{"compound": "NaTaSe2", "space_group": "P63/mmc", "system": "temperature: 300, bands: hse06, carriers: holes, doping: 19", "method": "strained cells' stresses (r2SCAN)", "longitudinal elastic constant supplied to AMSET [GPa]": 135}
{"compound": "Al4CdO8Zn(100)", "space_group": "F-43m, #216", "method": "r2SCAN meta-GGA", "E_vac − E_VBM [eV]": 5.92}
{"compound": "Lu2S2Te", "space_group": "Immm, #71", "system": "temperature: 300", "method": "Boltzmann equation in PET-MAD, on a structure that the potential relaxed and DFT didn't", "relative coherence contribution to the lattice thermal conductivity at 300 K (BTE, machine-learned potential) [%]": 1.73, "relative weight of the four-phonon channel in the scattering of phonons that carry heat, from MLIP-based Boltzmann transport at 300 K [%]": 19.2, "κ-weighted median phonon MFP (MLIP, BTE, 300 K) [nm]": 17.4, "300 K lattice thermal conductivity (LTC) along a from the Peierls–Boltzmann equation using a machine-learned potential [W/mK]": 3.94, "MLIP-based phonon thermal conductivity in the b direction at 300 K from Boltzmann transport theory [W/mK]": 5.67, "lattice thermal conductivity along [001] at 300 K obtained by solving the BTE with MLIP force constants [W/mK]": 2.08}
{"compound": "CrLiO6Se2", "space_group": "P3, #143", "method": "r2SCAN+U", "remark": "the magnetic order is undecided", "net spin moment [μB/atom]": 0.10}
{"compound": "gallium(II) sulfide(20-1)", "space_group": "C2/m, #12", "experiment": "GaS (P63/mmc): ionisation energy 6.5 eV", "method": "r2SCAN+rVV10", "E_vac − E_VBM [eV]": 6.09}
{"compound": "Ti2SiO5", "space_group": "I41/amd", "method": "r2SCAN meta-GGA", "maximum local magnetic moment [μ_B]": 0.49, "μ_0M_s [T]": 0.00, "energy change from FM to the most stable non-FM ordering [meV per magnetic atom]": -10}
{"compound": "Nb6Zr(41-50)", "space_group": "R-3, #148", "method": "r2SCAN meta-GGA", "vacuum work function [eV]": 4.48}
{"compound": "LuNiZnGe2", "space_group": "I-4m2", "system": "(116) surface, no spin", "method": "DFT (PBEsol)", "surface energy [J m⁻²]": 1.19}
{"compound": "As2PtSr4", "space_group": "I-42d, #122", "system": "temperature: 300", "method": "r2SCAN+rVV10", "c-axis lattice thermal conductivity at 300 K from the Boltzmann transport equation with r2SCAN [W/mK]": 1.35}
{"compound": "Re2Al3Si", "space_group": "P4mm", "method": "r2SCAN, at 300 K with vibrations", "equilibrium volume at 300 K (r2SCAN + phonons) [Å³/atom]": 14.01}
{"compound": "CaHg3Ti4O12", "space_group": "R3", "method": "r2SCANh", "calculated smallest valence-to-conduction band separation at the same k-point [eV]": 3.22, "bandgap calculated with spin–orbit coupling (SOC) [eV]": 3.11, "mass density [g cm⁻³]": 7.54, "energy relative to competing phases [meV per atom]": 49}
{"compound": "Fe2Pd", "space_group": "Immm, #71", "method": "r2SCAN meta-GGA", "abs((N_↑ − N_↓)/(N_↑ + N_↓)) at EF [%]": 65, "energy change from FM to the most stable non-FM ordering [meV per magnetic atom]": 10}
{"compound": "GeSe2Sn", "space_group": "R3m, #160", "system": "temperature: 300", "method": "r2SCAN+rVV10", "c-axis lattice thermal conductivity at 300 K from the Boltzmann transport equation with r2SCAN [W/mK]": 1.01}
{"compound": "AuGa", "space_group": "Pnma", "system": "(100) surface", "method": "r2SCAN+rVV10", "vacuum work function [eV]": 4.58}
{"compound": "tantalum pentoxide", "space_group": "C2, #5", "experiment": "Ta2O5 (Amm2): band gap 4.0 eV (powder, diffuse reflectance); Ta2O5 (orthorhombic): density 8.27 g/cm³", "method": "HSE06 hybrid DFT", "calculated smallest valence-to-conduction band separation at the same k-point [eV]": 4.47, "mass density [g cm⁻³]": 7.62, "energy relative to competing phases [meV per atom]": -121}
{"compound": "HfO6Sn2Ti", "space_group": "R3, #146", "method": "r2SCAN with independent particles and HSE06's gap, where absorption reaches 1 per μm", "remark": "by direct transitions alone, 0.50 eV above the indirect gap", "photon energy at which the absorption coefficient reaches 1 μm⁻¹ [eV]": 3.29}
{"compound": "AsTe2", "space_group": "P21/c, #14", "method": "r2SCAN+rVV10", "volume [Å³/atom]": 31.0}
{"compound": "HfIrSn", "space_group": "P-62c, #190", "method": "Meep, on r2SCAN", "dense-line contrast of the mask [%]": 93.9, "best focus (BF) difference between two pitches on the photomask [nm]": 7.5}
{"compound": "Fe17O25", "space_group": "C2/m, #12", "method": "r2SCAN+U", "calculated smallest valence-to-conduction band separation at the same k-point [eV]": 0.64}
{"compound": "orthorhombic yttrium nickelate", "method": "r2SCAN meta-GGA", "formation enthalpy [eV per atom]": -2.52}
{"compound": "Ga5Ta2Zn(111)", "space_group": "P-4m2, #115", "method": "r2SCAN meta-GGA", "vacuum work function [eV]": 4.44}
{"compound": "Ge5Mn4O20Ti3", "space_group": "P-1, #2", "method": "PBEsol, on the structure from r2SCAN+U", "PBEsol high-frequency dielectric constant": 5.24}
{"compound": "ZnB4Se3", "space_group": "P-43m", "system": "temperature: 300, grain: 20", "method": "r2SCAN meta-GGA", "κL along the highest-κ direction at 300 K (r2SCAN, BTE) [W/mK]": 27.96, "directionally averaged lattice thermal conductivity κl at 300 K for a monoisotopic composition (Peierls–Boltzmann equation, r2SCAN) [W/mK]": 34.30, "τ_4ph⁻¹/τ_tot⁻¹ for heat-carrying modes (r2SCAN-BTE, T = 300 K) [%]": 6.2, "mean free path above which phonons carry half of the heat at 300 K (Boltzmann transport, r²SCAN) [nm]": 51.7, "r2SCAN phonon thermal conductivity in the a direction at 300 K from Boltzmann transport theory [W/mK]": 27.96, "κ_lat,b (300 K, BTE, r2SCAN) [W/mK]": 27.96}
{"compound": "K3LiTe", "space_group": "P-6m2", "method": "r2SCAN meta-GGA", "incompressibility [GPa]": 8}